Simulation summary

Se2Si (P-3m1); MACE-MPA-0 (machine-learned potential) (remark: doubtful: it includes the strain energy of another functional's geometry); enthalpy of formation: -0.30 eV atom⁻¹; vs experimental value: Se2Si (Ibam): formation enthalpy = -180 kJ/mol (298 K, thermochemical tables)
GaSc3 (P63/mmc); r²SCAN; enthalpy of formation: -0.36 eV atom⁻¹
BiCHf2 (P63/mmc); TPSS; enthalpy of formation: -0.71 eV atom⁻¹
Bi4GeSnTe8 (C2/m); TM (remark: doubtful: it includes the strain energy of another functional's geometry); enthalpy of formation: -0.23 eV atom⁻¹
CuF6Sb (R-3); r2SCAN+D3(BJ); enthalpy of formation: -2.21 eV atom⁻¹
AgCl3Mg (R-3); r²SCAN; enthalpy of formation: -1.52 eV atom⁻¹
Mo4SSe3Te4 (Cm); rev-vdW-DF2; enthalpy of formation: -0.49 eV atom⁻¹
Ga4InP5 (Cm); MACE-MPA-0 (machine-learned potential); enthalpy of formation: -0.38 eV atom⁻¹
Fe6Ni2PdPt3 (P4/mmm); HSE06 (remark: doubtful: it includes the strain energy of another functional's geometry); enthalpy of formation: -0.33 eV atom⁻¹
HfTiRhAg3 (P4mm); r²SCAN; enthalpy of formation: -0.24 eV atom⁻¹
NiV (Pm-3m); PBEsol; enthalpy of formation: 0.02 eV atom⁻¹
CrRu5Si4 (P4/mmm); AM05 (remark: not the ground state; doubtful: it includes the strain energy of another functional's geometry); enthalpy of formation: -0.59 eV atom⁻¹
Pt3CuSi6 (R-3m); PET-OMat-S (machine-learned potential); enthalpy of formation: -0.36 eV atom⁻¹
Ag2HgSeSiTe3 (Cm); PET-MAD-S 1.6+D3(BJ) (machine-learned potential); enthalpy of formation: -0.15 eV atom⁻¹
Fe2Ga3 (P-3m1); PBEsol; enthalpy of formation: -0.17 eV atom⁻¹
BiEuInSb (P6/mmm); PBE+U; enthalpy of formation: -0.39 eV atom⁻¹